DFT results

compound & space group & case & method & remark & result & measured \\
\hline
BeNi & - & (110) film, about 11 Å thick, with Zn for the outermost Be & optB88-vdW & - & density of states within about 0.2 eV of the Fermi level 0.316 states/eV per atom & - \\
m-zirconia & - & (0 0 1) surface plane, 7.8 Å film & DFT-LDA & - & electron affinity 3.71 eV & ZrO2 (phase not stated): electron affinity 2.5 eV \\
InCu₃O₂ & R-3m, #166 & nitrogen substitutional on oxygen, 1 in 8 & SevenNet-0 (machine-learned potential) & - & substitution energy 2.75 eV & - \\
β-lithium phosphate & Pmn2₁, #31 & - & DFT (PBEsol) & - & formation energy -2.49 eV per atom & formation enthalpy -2096 kJ/mol (powder, 298.15 K, evaluated thermochemical data) \\
Nb₂WCN₂ & P3m1, #156 & - & PET-OMAD-S (machine-learned potential) & - & formation energy -0.90 eV per atom & - \\
CuAu-type In₀.₅Ga₀.₅As & - & neutral indium-on-gallium antisite defect, 32-atom cell & r2SCAN meta-GGA & - & mean outward shift of the defect site's first shell of neighbours 0.142 Å; largest shift of a host atom 0.142 Å & - \\
InAl₂P₃ & Cmc2₁, #36 & (1 0 0) surface plane, 17.9 Å film & PBE+D3(BJ) & - & calculated band gap 1.69 eV & - \\
Cs₃As₂I₉ & P-3m1, #164 & - & DFT (PBE) & - & mean electron effective mass 0.29 electron masses & - \\
ordered Al₄Sb₁.₅As₁.₅Bi & Fmm2, #42 & - & DFT (PBE) & - & mean electron effective mass 0.06 electron masses & - \\
ordered W₀.₂₅Mo₀.₇₅S₂ & Pm, #6 & sheet, 1 layer & DFT (PBE) & - & electron affinity 3.98 eV & - \\
CoNi₃HfZrSi₄ & P2, #3 & - & MACE-MPA-0 (machine-learned potential) & - & volume 13.7 Å³ per atom & - \\
ordered AlTa₀.₅Nb₀.₅O₄ & Cm, #8 & - & MACE-MPA-0 (machine-learned potential) & - & transverse speed of sound in a polycrystal 3.777 km/s; elastic Debye temperature 545.5 K & - \\
Al2PSb & C2 & - & DFT (PBE) & - & bulk modulus 63 GPa & - \\
WReSe₄ & Cm, #8 & sheet, 3 layers & PBE+D3(BJ) & - & density of states within about 0.2 eV of the Fermi level 0.380 states/eV per atom & - \\
La3Y & P63/mmc & - & DFT (PBE) & - & formation energy 0.03 eV per atom & - \\
Ba₂SrTi₃O₉ & Cmmm, #65 & - & rSCAN & doubtful: it includes the strain energy of another functional's geometry & formation energy -3.45 eV per atom & - \\